Simulation summary

1. Sn₃Ge₃H₂, isolated sheet, with Br for the outermost H: DFT (PBEsol) work function 5.5 eV
2. HfSe₂ (hafnium selenide), substitutional vanadium impurity at the Hf site in a sheet, 1 in 12: r2SCAN meta-GGA largest spin moment on one atom 1.491 μB
3. InGaN₂ (indium gallium nitride) (R3m, No. 160), substitutional Pb impurity at the Ga site, 1 in 7: DFT-LDA (remark: doubtful: it includes the strain energy of another functional's geometry) substitution energy 2.7 eV
4. orthorhombic InS, neutral native S interstitial, 32-atom cell, In-rich: r2SCAN meta-GGA (remark: doubtful: it relaxed to a cell whose proportions differ from the given one's by over 8%) defect formation energy 2.4 eV
5. β-GaInO₃(0 0 1) slab, 11.8 Å film: DFT (PBEsol) ionization energy 6.6 eV
6. CdSiAs₂ (R3m, No. 160): DFT (PBEsol) energy of formation 0.1 eV/atom; vs experiment: CdSiAs2 (I-42d): formation enthalpy -74.5 kJ/mol
7. Sb₃Ga₃Se₆TeS₂, isolated sheet: HSE06@PBE (remark: doubtful) ionization energy 5.1 eV
8. Th-Pt compound ThPt₂ (Fd3̄m, No. 227), neutral vacancy on the Pt sublattice, 24-atom cell, Pt-rich: PET-MAD-S 1.6 (machine-learned potential) defect formation energy 2.4 eV
9. SbSeI (P2₁/c, No. 14), neutral Se-on-I antisite defect, 36-atom cell, from the pure elements: SevenNet-l3i5+D3(BJ) (machine-learned potential) defect formation energy 1.0 eV
10. 4H-SnS₂ (P6₃mc, No. 186), isolated sheet, 3 layers: HSE06@PBE computed smallest direct gap 2.367 eV; vs experiment: bulk SnS2 (P-3m1): smallest direct gap 2.88 eV (optical measurement)
11. SiGe (C2/c, No. 15): DFT (PBEsol) volume 21 Å³/atom
12. bcc Fe(1 1 1) slab (Im3̄m, No. 229), 6.6 Å film: DFT (PBE) mean distance to the nearest neighbour 2.399 Å, distance between the film's outermost nuclei 5.611 Å, shortest distance between two atoms 2.389 Å
13. KH (potassium hydride) (Fm3̄m, No. 225), (1 1 0)-oriented surface, 7.9 Å film: rev-vdW-DF2 electron affinity 1.4 eV
14. Ag (Fm-3m), (001) surface, 10.4 Å film: DFT (PBE) surface energy 0.8 J/m2; vs experiment: Ag (Fm-3m): mean surface energy 1.14 J/m²
15. CsInTe₃ (cesium indium telluride) (P2₁/c, No. 14): DFT (PBEsol) energy of formation -0.5 eV/atom
16. MgZn₂O₃ (magnesium zinc oxide) (C2/m, No. 12), (1 0 0)-oriented surface, 8.9 Å film: PBE+D3(BJ) ionization energy 4.6 eV
17. PtCoCu2Al4 (Pmm2): r²SCAN+rVV10 density of states within about 0.4 eV of the Fermi level 0.312 states/eV per atom
18. Bi₂Sb₂Se₃Te₂S (Pm, No. 6): PET-MAD-S 1.6+D3(BJ) (machine-learned potential) energy of formation -0.3 eV/atom
19. Cu₂As (copper arsenide) (P4/nmm, No. 129), (0 0 1)-oriented surface, 5.9 Å film: PBE+D3(BJ) density of states within about 0.2 eV of the Fermi level 0.450 states/eV per atom
20. Ni₂B (nickel boride) (I4/mcm, No. 140), (1 0 1)-oriented surface, 6.5 Å film: DFT (PBE) mean distance to the nearest neighbour 2.026 Å, distance between the film's outermost nuclei 5.246 Å, shortest distance between two atoms 1.960 Å
21. Ga2AlAsSb2 (P3m1), (11-20) surface, 6.5 Å film: DFT (PBE) surface energy 0.5 J/m2
22. HfTiSi₄ (hafnium titanium silicide) (F222, No. 22), neutral Ti-on-Si antisite defect (10-fold site), 36-atom cell, from the pure elements: DFT (PBEsol) defect formation energy 1.1 eV
23. ZnCeSbO(1 0 0) slab (P4/nmm, No. 129), 4.1 Å film: DFT (PBEsol) work function 3.6 eV
24. Ga₃InSe₃S (P3m1, No. 156), substitutional I impurity at the Se site (site 1 of 3), 1 in 12: PBE+D3(BJ) (remark: doubtful: the moment doesn't fit the electron count, so bands are partly filled on this k-mesh) net spin moment of the cell 0.556 μB, largest spin moment on one atom 0.034 μB
25. InGaAlP3 (P3m1), Cd substituting for In, under +1% of biaxial strain in the (0001) plane (on the ordered crystal's own axes), 1 in 4: DFT (PBE) (remark: doubtful: it includes the strain energy of another functional's geometry) substitution energy 0.9 eV
26. Na₃Au₃Sb₂ (sodium gold antimonide) (R3̄m, No. 166): r²SCAN+D4 (remark: doubtful: it includes the strain energy of another functional's geometry) energy of formation -0.4 eV/atom
27. Ti4CN (Cmmm), (100) surface, 3.5 Å film: DFT (PBE) work function 3.8 eV
28. cubic ScN(0 0 1) slab, 15.7 Å film: AM05 computed band gap 0.0 eV; vs experiment: bulk ScN (rock salt, Fm-3m): band gap 1.2 eV (ARPES)
29. Ag-Ga compound Ag₂Ga (P6̄2m, No. 189), substitutional Cd impurity at the Ga site (site 1 of 2), 1 in 9: r2SCAN meta-GGA density of states within about 0.4 eV of the Fermi level 0.248 states/eV per atom
30. diaspore (HAlO₂), (0 1 0)-oriented surface, 5.7 Å film: DFT (PBEsol) surface energy 1.6 J/m2; vs experiment: HAlO2 (boehmite, Cmcm): mean surface energy 0.5 J/m²
31. W₂MoSi₆ (tungsten molybdenum silicide) (I4/mmm, No. 139), (1 1 0)-oriented surface, 6.8 Å film: DFT (PBEsol) computed band gap 0.0 eV
32. R8 Ge(101̄0) slab (R3̄, No. 148), 9.3 Å film, hydrogen-capped: RPBE ionization energy 4.3 eV